First-principles data

formula	space group	system	experiment	functional	result
NaInTeSe	I212121	-	-	crystal optics for second-harmonic generation (r2SCAN's bands, shifted to HSE06's gap)	shortest phase-matched harmonic 991 nm; birefringence at 1550 nm 0.048
Zr4PdP	P4/mcc	-	-	r2SCAN	volume 19.4 Å³/atom
SrBrCl	P4/nmm	-	-	PBEsol	formation energy -2.34 eV/atom
Ca2PdTiO6	P2_1/c	-	-	r2SCAN, of the electrons alone, at long wavelengths	refractive index 2.965; birefringence 0.258
Pb2OF2	P-4m2	-	-	r2SCAN	computed band gap 0.42 eV
LiGdIrH6	F-43m	-	-	r2SCAN	density 7.08 g/cm³; energy above competing phases 41 meV/atom; cohesive energy 3.52 eV/atom; states at Fermi level 0.20 per eV per atom
SrMgBiH	P-3m1	element: Sr	-	PBEsol, harmonic	lowest optical phonon at Γ (negative if imaginary) by PBEsol 50 cm⁻¹; highest phonon at Γ without the LO shift by PBEsol 1170 cm⁻¹; lowest phonon among the waves that double the cell (negative if imaginary) by PBEsol 22 cm⁻¹; most imaginary phonon (negative, or 0 if there is none) by PBEsol 0 cm⁻¹; top of the phonon spectrum by PBEsol 1195 cm⁻¹; mean phonon frequency by PBEsol 280 cm⁻¹
ordered CsBaAs0.5P0.5	P4mm	-	-	r2SCAN+rVV10	net magnetic moment 0.00 μB/atom
Hg3PCl3	P-3m1	-	-	r2SCAN+rVV10	volume 26.2 Å³/atom
SbF3	P2_1/m	-	SbF3 (Ama2): formation enthalpy -907 kJ/mol	r2SCAN+rVV10	formation energy -2.50 eV/atom
wurtzite GaN	P63mc	-	volume 11.52 Å³/atom (diffraction)	r2SCAN+rVV10	volume 11.3 Å³/atom
LiAlTe2	P3m1	-	-	HSE06	computed band gap 1.05 eV
Li2IrAl	F-43m	-	-	phonons alone in r2SCAN, at 300 K	mean free path of electrons at 300 K in r2SCAN 17.2 nm
Lu(H2PO2)3	C2/m	-	-	r2SCAN	net magnetic moment 0.00 μB/atom
LiZnN	F-43m	-	band gap 1.98 eV (photoacoustic spectroscopy)	HSE06	computed band gap 1.81 eV
Na2PdSn2	I4_1/amd	-	-	r2SCAN	net magnetic moment 0.00 μB/atom
Ba2BiBrCl6	Immm	-	-	HSE06	computed least direct gap 3.33 eV
KCuIn2S4	I-4m2	-	-	r2SCAN	net magnetic moment 0.00 μB/atom
SrCaIBr3	Pc	-	-	r2SCAN+rVV10	formation energy -2.23 eV/atom
Hf4N5	I4/m	-	-	r2SCAN	net magnetic moment 0.00 μB/atom
Na2PtAsP	Cmcm	-	-	PBE	net magnetic moment 0.00 μB/atom
HfSnTe4	Pmn2_1	-	-	r2SCAN+rVV10	net magnetic moment 0.00 μB/atom
Cs4NaBiSe	R3m	-	-	HSE06	volume 48.5 Å³/atom
Ge2(OH)Br·H2O	Cm	-	-	HSE06	computed least direct gap 0.73 eV
TlSeH	P4/nmm	-	-	r2SCAN	hole mass in the heaviest direction 2.73 mₑ; holes' distance to the next band at their edge 0.00 eV; electrons' least distance to the next band, among the states near their edge 0.41 eV; holes' least distance to the next band, among the states near their edge 0.00 eV; distance from the electrons' edge to the other spin's 0.00 eV; distance from the holes' edge to the other spin's 0.00 eV
BaY2Si3O10	P4/mmm	-	-	r2SCAN	density 5.39 g/cm³; energy above competing phases 247 meV/atom; cohesive energy 6.49 eV/atom
AlHS2	Pmn2_1	-	-	r2SCAN	formation energy -0.81 eV/atom
PtAlSi	F-43m	wavelength: 633, thickness: 10	-	PBE, from the optical spectrum	plasma energy of the free electrons 6.98 eV
HfOs3B	Pm-3m	-	-	r2SCAN	volume 13.9 Å³/atom
WTeO5	P21	-	-	at 0 K, r2SCAN+rVV10	largest clamped Pockels coefficient r 22.58 pm/V; largest clamped n³r 228.8 pm/V; clamped n³r over the permittivity along the field in the best direction 8.52 pm/V
HoPd5Ge	P4/mmm	-	-	PBEsol	mean linear thermal expansion at 300 K in the full quasi-harmonic approximation by PBEsol 12.6 10⁻⁶/K; share of the positive part of the expansion at 300 K that modes with a negative Grüneisen parameter cancel, by PBEsol 0.0 %
LiCa3NbN4	P-1	-	-	r2SCAN	density 3.35 g/cm³; energy above competing phases 26 meV/atom; cohesive energy 4.93 eV/atom